DFT results

Compound; Symmetry; Case; Functional; Remark; Result; observed
tetragonal CaHfAu2; No. 123; -; PET-OMat-S (machine-learned potential); without LO-TO splitting; highest zone-center phonon 177 cm⁻¹; -
hexagonal ZrNiAl; No. 194; -; PBEsol+DMFT; -; "largest lasting moment of a d shell in the paramagnet 0.057 μB; largest instantaneous moment of a d shell 1.045 μB; mass enhancement of the quasiparticles 1.139"; -
tetragonal CsRb2ReO4; No. 82; -; HSE06 hybrid DFT; -; "lattice constant a 6.518 Å; density 5.075 g/cm³; mean distance to the nearest neighbour 2.220 Å"; -
In3BP4; P-4m2; -; DFT (PBEsol); -; lowest optical phonon at the zone centre (negative if imaginary) 47.23 cm⁻¹; -
trigonal Ge3Ga3Sb3SeS2; No. 157; -2% [11-20] uniaxial strain; rVV10; without LO-TO splitting; highest zone-center phonon 272 cm⁻¹; -
trigonal Sn3Ge2S10; No. 164; -; rev-vdW-DF2; -; volume 22 Å³ per atom; -
tetragonal Zr2Pd2Ag2InAl; No. 115; -; MACE-MPA-0 (machine-learned potential); without LO-TO splitting; highest zone-center phonon 229 cm⁻¹; -
tetragonal B7NP6; No. 119; -; r2SCAN meta-GGA; -; hole mass (harmonic mean over directions) 0.303 m_e; -
K2HgTe2; I4/mmm; -; HSE06 hybrid DFT; -; computed band gap 2.2 eV; -
trigonal MgZnO2; No. 164; +0.5% [0001] uniaxial strain; r2SCAN meta-GGA; -; mean transverse strain -0.115 %; -
hexagonal MgScCu; No. 189; -; DFT (PBEsol); -; volume 18 Å³ per atom; -
orthorhombic ScGa2AlN4; No. 65; (010)-plane biaxial strain: +3%; HSE06 hybrid DFT; -; volume 10 Å³ per atom; -
Ca4N2ClI; P-6m2; -3% uniaxial strain along [11-20], other dimensions held; PET-OMat-S (machine-learned potential); without LO-TO splitting; highest zone-center phonon 491 cm⁻¹; -
orthorhombic Pd3Cu5; No. 65; -; optB86b-vdW; -; computed band gap 0.0 eV; -
hexagonal Ta4SnC2As; No. 187; -; DFT-LDA; -; density of states within about 0.2 eV of the Fermi level 0.397 states/eV per atom; -
BaSrTlTaO6; F-43m; -; r2SCAN+D3(BJ)-ATM; doubtful; hole mass (harmonic mean over directions) 0.621 m_e; -
hexagonal Ca2Zn2SiGa; No. 187; -; PET-OMAD-S (machine-learned potential); -; volume 21 Å³ per atom; -
tetragonal TaRh; No. 123; -; BEEF-vdW; -; elastic Debye temperature 318.5 K; -
SbAuNiSn; P3m1; -; DFT (PBEsol); -; volume 20 Å³ per atom; -
monoclinic HfZr2TiN2; No. 6; -; optB88-vdW; -; density of states within about 0.2 eV of the Fermi level 0.492 states/eV per atom; -
YPd2B2C; I4/mmm; -; r2SCAN meta-GGA; -; formation energy -0.6 eV per atom; -
tetragonal Mn2CdZnO4; No. 121; -; DFT-LDA; not the ground state; magnetic moment 1.2 μB per atom; -
rhombohedral Sc2Cu2C; No. 166; -; r2SCAN meta-GGA; -; "density of states within about 0.2 eV of the Fermi level 0.358 states/eV per atom; Drude plasma energy (mean over directions) 3.849 eV; Drude plasma energy (in the basal plane) 4.116 eV; Drude plasma energy (along c) 3.249 eV; resistivity times mean free path, ρλ (mean over directions) 17.55 10⁻¹⁶ Ω m²; resistivity times mean free path, ρλ (in the basal plane) 16.65 10⁻¹⁶ Ω m²"; -
InGa3Sb4; P3m1; -; r2SCAN meta-GGA; doubtful; lattice thermal conductivity along the c axis at 300 K 10.96 W/(m K); -
orthorhombic barium tritelluride; No. 63; -; mTASK; -; hole mass (harmonic mean over directions) 0.532 m_e; -
rhombohedral Sc2SiGeS6; No. 146; -; rev-vdW-DF2; -; computed smallest direct gap 1.313 eV; -
tetragonal CoPdPt2Ni4Ge2Si2; No. 107; -; HSEsol; -; "density of states within about 0.4 eV of the Fermi level 0.201 states/eV per atom; energy of mixing from PdPtNi2GeSi and CoPtNi2GeSi in the P4mm structure -10.53 meV/atom"; -
orthorhombic copper germanium sulfide; No. 44; -1.5% [010] uniaxial strain; HSE06 hybrid DFT; doubtful; computed band gap 0.8 eV; unstrained Cu2GeS3 (Cc): band gap 1.65 eV (powder, 295 K, quantum-efficiency edge)
ScZr3N; Pm-3m; -; PET-OMAD-S (machine-learned potential); -; "longitudinal speed of sound in a polycrystal 5.692 km/s; transverse speed of sound in a polycrystal 2.999 km/s; elastic Debye temperature 378.5 K"; -
orthorhombic VW3; No. 71; -; SevenNet-0 (machine-learned potential); without LO-TO splitting; highest zone-center phonon 218 cm⁻¹; -
cubic AgTeF6; No. 225; (111)-plane biaxial strain: +0.8%; MS-B86bl; -; volume 21 Å³ per atom; -
orthorhombic SrAlPt2Ga4; No. 38; -; OFR2; -; density of states within about 0.2 eV of the Fermi level 0.369 states/eV per atom; -